First-principles data

r2SCAN meta-GGA run on Si3Ge2Sn (I-4m2), -3.6% uniaxial strain along [001] (remark: without LO-TO splitting) finished: top zone-centre optical mode = 465 cm⁻¹
DFT (PBEsol) run on GaPt₂TiSr (No. 119) (remark: without LO-TO splitting) finished: top zone-centre optical mode = 249 cm⁻¹
DFT (PBEsol) run on TaMoPtNi (Pmmm) (remark: without LO-TO splitting) finished: top zone-centre optical mode = 235 cm⁻¹
DFT (PBEsol) run on Sc₃Se (No. 63) (remark: without LO-TO splitting) finished: top zone-centre optical mode = 260 cm⁻¹
vdW-DF-C09 run on Sc2RuNi (Fm-3m) (remark: without LO-TO splitting) finished: top zone-centre optical mode = 278 cm⁻¹
MACE-MPA-0 (machine-learned potential) run on AlZr₄N₃ (No. 221) (remark: without LO-TO splitting) finished: top zone-centre optical mode = 527 cm⁻¹
DFT (PBEsol) run on Zr2VZn (P4/mmm) (remark: without LO-TO splitting) finished: top zone-centre optical mode = 222 cm⁻¹
PET-MAD-S 1.6 (machine-learned potential) run on PtIr₅ (No. 65), +2% (001) biaxial strain (remark: without LO-TO splitting) finished: top zone-centre optical mode = 187 cm⁻¹
PET-MAD-S 1.6 (machine-learned potential) run on ZnS (P3m1), -1% biaxial strain in the (10-10) plane (remark: without LO-TO splitting) finished: top zone-centre optical mode = 350 cm⁻¹ [experiment: unstrained ZnS (F-43m): highest zone-centre phonon 278 cm⁻¹ (at 16 K, by Raman scattering)]
HSE06 hybrid DFT run on AlCo₂Si₂ (No. 164), +1.5% (101̄0) biaxial strain (remark: without LO-TO splitting) finished: top zone-centre optical mode = 418 cm⁻¹
DFT (PBEsol) run on LiRh₂Zr (No. 123), [110], [001] shear strain component = +2.4% (remark: without LO-TO splitting) finished: top zone-centre optical mode = 457 cm⁻¹
HSE06 hybrid DFT run on Al₂ZnNiSr (No. 107), keeping the SrPtZnAl₂ lattice (remark: without LO-TO splitting) finished: top zone-centre optical mode = 267 cm⁻¹